First-principles data

Within PBEsol, VMoN₂ (P6̄m2) is found to have a N(E) within ~0.2 eV of EF of 0.390 states/eV per atom and an average Fermi velocity of 3.761 10⁵ m/s.

PbCdSSe (R3m) was studied in PET-OMAD-S (machine-learned potential), where its volume equals 23.8 Å³/atom.

Within PBEsol, In₂Al₅AsSb₄P₂ (Cm) (under uniaxial strain of -1% in the [100] direction) is found to have a calculated direct gap Eg,dir of 0.597 eV.

As measured, VO2 (P21/c) has a density of 4.65 g/cm³. VO2 (Pmc21) was studied in PBE (remark: not the ground state), where its lattice parameter along the a axis equals 2.987 Å, its length of lattice vector b equals 4.722 Å, its length of lattice vector c equals 9.334 Å, its calculated density equals 4.185 g/cm3, its average nearest-neighbor distance ⟨dNN⟩ equals 1.831 Å and its shortest V–neighbor distance in the first coordination shell equals 1.787 Å.

Within r2SCAN, Hf₄Co₇Ge₆ (Im3̄m) (remark: doubtful: the average over energy may be far from the value at the Fermi level itself, and can even change the other way) is found to have a N(E) within ~0.4 eV of EF of 0.391 states/eV per atom.

Within PBE, Co3NiSiGe (Pm) (+3% biaxial strain in the (010) plane) is found to have a net spin moment of 0.29 Bohr magnetons per atom.

Measurements on unstrained BaNbO3 (Pm-3m) find a volume of 13.18 Å³/atom (diffraction). Within PBE, cubic BaNbO₃ (-1% equibiaxial strain in (001)) is found to have a volume of 13.9 Å³/atom.

Hf₂TiNiSi₄ (Pm) (sheared by +5.4% between the [100] and [010] axes) was studied in optB88-vdW, where its calculated VBM–CBM gap equals 0.00 eV.

Within PBEsol, SbTe4 (P4/mcc) (+1.6% biaxial strain in the (001) plane) is found to have an average in-plane normal stress (+ tensile, − compressive) of 1.836 GPa.

Within PBEsol, Ti₄CN₃ (Cmmm) (+1.6% equibiaxial strain in (010)) is found to have a longest C–neighbour distance in the first coordination sphere of 2.135 Å and an out-of-plane strain ε⊥ for the (010) orientation of -0.633 %.

Within r2SCAN, BiAlPAs (P3m1) is found to have a volume of 27.7 Å³/atom.

Within LDA, CdIn2Se2Te2 (C2) (+3% uniaxial strain along [100]) is found to have a volume of 30.7 Å³/atom.

Ca₂GaTaO₆ (I4/m) was studied in PBEsol (remark: doubtful), where its harmonic mean of the directional hole effective masses equals 2.279 m0.

ordered Ge₂.₅Si₀.₅N₄ (R3̄m) (-3% equibiaxial strain in (0001)) was studied in PBE, where its average in-plane normal stress (+ tensile, − compressive) equals -20.59 GPa.

Sn₇C (Cm) was studied in r2SCAN, where its N(E) within ~0.2 eV of EF equals 0.245 states/eV per atom.

NiPdSi₂ (P2₁) (+3% equibiaxial strain in (100)) was studied in PBEsol, where its volume equals 12.9 Å³/atom.

tetragonal lithium indium oxide ((100) plane strained biaxially by +3.6%, remaining dimensions unchanged) was studied in PBEsol, where its average nearest-neighbor distance ⟨dNN⟩ equals 2.186 Å, its shortest O–neighbor distance in the first coordination shell equals 2.184 Å and its longest O–neighbour distance in the first coordination sphere equals 2.744 Å.

Ta₄WTiC₆ (P3m1) was studied in PBE, where its volume equals 10.9 Å³/atom.

Within HSE06@PBE, LuBiAl₂O₆ (P4/mmm) is found to have a calculated VBM–CBM gap of 4.00 eV.

ZnSn₄S₅ (I4/mmm) was studied in SevenNet-l3i5 (machine-learned potential), where its volume equals 24.8 Å³/atom.

FeNiB2 (Amm2) (-1.5% biaxial strain in the (001) plane) was studied in PBEsol (remark: doubtful), where its ΔE vs. the undeformed cell equals 5.790 meV/atom.

Within PET-OMat-S (machine-learned potential), rock-salt LuS (Fm-3m) (remark: without LO-TO splitting) is found to have a highest optical phonon frequency at Γ of 282 cm⁻¹.

Within PBEsol, Zr6AlSiC4 (P-6m2) is found to have a calculated density of 5.906 g/cm3, an average nearest-neighbor distance ⟨dNN⟩ of 2.385 Å, a lattice parameter along the a axis of 3.311 Å, a length of lattice vector c of 19.26 Å and a mean radius of the first coordination shell around the zirconium site of 2.310 Å.

indium (In) (R3̄m) was studied in PBE (remark: doubtful), where its N(E) within ~0.4 eV of EF equals 0.468 states/eV per atom and its product of resistivity and electron mean free path along the c direction equals 7.270 10⁻¹⁶ Ω m².

Sn2Ge2SSe3 (Pm) (-2% biaxial strain in the (001) plane) was studied in rev-vdW-DF2, where its calculated direct gap Eg,dir equals 0.665 eV.

Within PET-MAD-S 1.6 (machine-learned potential), YSc₄N₅ (I4/m) (-1% equibiaxial strain in (110)) is found to have a lowest Γ-point phonon frequency excluding acoustic modes (imaginary reported as negative) of 204.9 cm⁻¹.

Within optB86b-vdW+U, MnAlF₅ (Cmcm) (moments aligned ferromagnetically) is found to have a net spin moment of 0.71 Bohr magnetons per atom.

Within PBE+D3, fcc aluminum (at 3 GPa) is found to have a N(E) within ~0.2 eV of EF of 0.359 states/eV per atom and an average Fermi velocity of 14.99 10⁵ m/s.

Within PET-OMat-S (machine-learned potential), TiPtNi₂Si₄ (Pm) (remark: doubtful: it relaxed to a cell whose proportions differ from the given one's by over 8%) is found to have a GH of 52.21 GPa and a Young's modulus (Voigt–Reuss–Hill average) of 140.2 GPa.

ordered Sc₀.₅In₀.₅N (Pmm2) (+1.5% equibiaxial strain in (001)) was studied in PBEsol, where its ΔE vs. the undeformed cell equals 6.414 meV/atom and its average in-plane normal stress (+ tensile, − compressive) equals 5.870 GPa.

In the lab, unstrained CdS (hexagonal, P63mc) shows a band gap of 2.42 eV. Within GW (G₀W₀@PBE), wurtzite cadmium sulfide (P6₃mc) (+2.4% equibiaxial strain in (0001)) is found to have a calculated direct gap Eg,dir of 1.952 eV.

Ta₅Nb (P2/m) ([001] axis strained by +2.4%, remaining dimensions unchanged) was studied in revPBE (remark: doubtful: it includes the strain energy of another functional's geometry), where its ΔE vs. the undeformed cell equals -16.75 meV/atom.